DFT results

According to rSCAN, the (0 1 0) surface plane of ordered W₀.₅Mo₀.₅Si₂ [P2₁/m] (4.5 Å thick layer) has a work function of 4.5 eV. According to PBEsol, the (0001) surface of WMo3 [R-3m] (4.5 Å film) has a work function of 4.0 eV. At the r2SCAN level, the (0 0 1) surface plane of pyrite-type PtBi₂ (13.4 Å thick layer) shows a work function of 3.9 eV. According to PBE, a Fe atom occupying a Mo lattice site (Fe_Mo) in a sheet of MoSe₂ (with 14.3% iron) has a work function of 4.6 eV. According to r2SCAN+SOC, the (111) surface of α′-Ag3In [Pm-3m] (14.7 Å film) has a work function of 4.4 eV. At the PBE level, the (010) surface of Ta2NbN3 [Amm2] (7.3 Å film) shows a work function of 4.3 eV. According to LAK, a two-dimensional crystal of HfSnS₂Se₂ [Pm] (thickness 1 layer) (remark: doubtful) has a work function of 6.0 eV. According to PBE, the (0001) surface plane of hexagonal close-packed Rh (4.4 Å thick layer) has a work function of 5.2 eV. In the lab, Rh (Fm-3m) shows a work function of 4.98 eV (thermionic). According to RPBE+U, the (0 0 1) surface plane of Sr₂CuO₃ [Immm] (19.0 Å thick layer) has a work function of 2.3 eV. At the PBEsol level, the (1 0 0) surface plane of TiNbSi₂ [Immm] (3.6 Å thick layer) shows a work function of 3.3 eV. According to PBE, the (0 1 0) surface plane of Sc₂Nb₂AuAg [Cm] (9.1 Å thick layer) has a work function of 3.6 eV. According to PBE, the (110) surface of CoPdNi [I4mm] (5.5 Å film) has a work function of 4.6 eV. According to PBEsol, the (0001) surface of hcp Pb [P63/mmc] (17.9 Å film) has a work function of 3.8 eV. Experimentally, Pb (Fm-3m) has a work function of 4.25 eV. According to rev-vdW-DF2, the (110) surface of WGeSi [I4mm] (11.5 Å film) has a work function of 4.6 eV. According to vdW-DF2, the (0 1 0) surface plane of MoP₂ [Cmc2₁] (22.3 Å thick layer) has a work function of 4.9 eV. At the r2SCAN+rVV10 level, the (100) surface of Ba3Al2Si2 [Immm] (4.3 Å film) shows a work function of 2.5 eV. At the rSCAN level, the (100) surface of WMoN [I-4m2] (8.5 Å film) shows a work function of 4.1 eV. According to WC, a (111) film of Rb2SbCl6 (about 12 Å thick, with Na for the outermost Rb) has a work function of 5.7 eV. At the PBEsol level, a (001)-cut slab of ordered Hf₀.₅Zr₀.₅Si (with a thickness of about 12 Å, orientation given in the ordered crystal's own axes) shows a work function of 3.2 eV. At the r2SCAN level, the (111) surface of YTh3 [Pm-3m] (8.6 Å film) shows a work function of 3.7 eV. According to WC, the (1 1 0) surface plane of TaRuNiAl [P4mm] (8.4 Å thick layer) has a work function of 4.5 eV. According to rev-vdW-DF2, a sheet of 2H-VS2 [P63/mmc] (1 layer) has a work function of 6.1 eV. According to r2SCAN, a (112̄0)-cut slab of Li (roughly 8 Å in thickness, outermost Li sites occupied by Y) has a work function of 3.2 eV. At the PBE level, a (001)-cut slab of HfTa₂C₃ (approx. thickness: 10 Å, orientation: {110} (parent cubic basis), substitution: W for outermost Ta) shows a work function of 4.7 eV.